DFT results

crystal, space group, system, functional, remark, result, lab value
CaHf₄Se₈, R3̄m, -, r²SCAN, -, mass per unit volume 6.80 g/cc; energy relative to competing phases -1 meV atom⁻¹; E_coh per atom 5.31 eV atom⁻¹; DOS at the Fermi level 0.32 per eV per atom, -
Sc₂NiSi (0 1 2) surface, P2₁/m, no spin, r2SCAN+rVV10, -, surface formation energy 1.56 J/m2, -
Mg₂RhGe, P6₃/mmc, -, r2SCAN+rVV10, -, theoretical bandgap energy 0.00 eV, -
Hf₃Sb, I4̄, -, r²SCAN, -, root mean square Fermi velocity 1.79 10⁵ m/s; plasma frequency along the a axis 1.17 eV; intraband plasma frequency for b-axis polarisation 1.17 eV; intraband plasma frequency for c-axis polarisation 1.88 eV, -
K₂SiAs₂, Ibam, -, r²SCAN, -, "lattice thermal conductivity along the most conductive direction at 300 K (BTE, r2SCAN) 2.80 W m-1 K-1; lattice thermal conductivity enhancement on isotopic purification at 300 K (r2SCAN) 1.1 %", -
Gd₂B₄O₉, P1̄, -, r²SCAN, -, atomic volume 9.5 Å³/atom, -
orthorhombic Sb₂Se₃ (2 0 1) surface, Pnma, -, r2SCAN+rVV10, -, surface formation energy 0.27 J/m2, -
Ca₂BiO₄, Pbam, -, "r2SCAN, intrinsic part, bands filled at 300 K", -, r2SCAN spin Hall conductivity with spin polarization parallel to the spin current 2 ħ/e S/cm; intrinsic spin Hall conductivity calculated with r²SCAN 7 ħ/e S/cm, -
Ge₃As₂P, C2/m, -, Boltzmann equation in r2SCAN+rVV10, relaxed again to an a axis 8% shorter than its try's, "relative coherence contribution to the lattice thermal conductivity at 300 K (BTE, r2SCAN) 0.36 %; lattice thermal conductivity anisotropy ratio κ_max/κ_min at 300 K (BTE, r2SCAN) 14.24; worst-direction phonon thermal conductivity kph at 300 K (Boltzmann transport, r2SCAN) 2.38 W m-1 K-1; r2SCAN BTE mode-averaged phonon linewidth normalized by frequency at 300 K 0.39 %", -
β-NaGaO₂, -, -, r2SCAN+rVV10, -, atomic volume 12.9 Å³/atom, volume = 13.12 Å³/atom (diffraction)
HgBeS₂, I4̄2d, -, strained cells' stresses (r2SCAN), -, input longitudinal modulus for the AMSET calculation 123 GPa, -
YCuSb₂, P4/nmm, -, "Eliashberg theory (on r2SCAN's linear response, with PBEsol's spin-orbit correction)", -, "electronic heat capacity coefficient calculated with r2SCAN, after any correction for spin-orbit interaction 4.12 mJ/(mol K²); anisotropic Migdal–Eliashberg critical temperature Tc (r²SCAN, SOC-corrected where applicable) 0.4 K; λ 0.42; isotropic Eliashberg Tc (r2SCAN, SOC-corrected where applicable) 0.2 K; intrinsic London penetration depth from r²SCAN, with any correction for spin-orbit coupling 50 nm; ξ_clean (r²SCAN, incl. spin-orbit coupling correction, if any) 3148 nm", -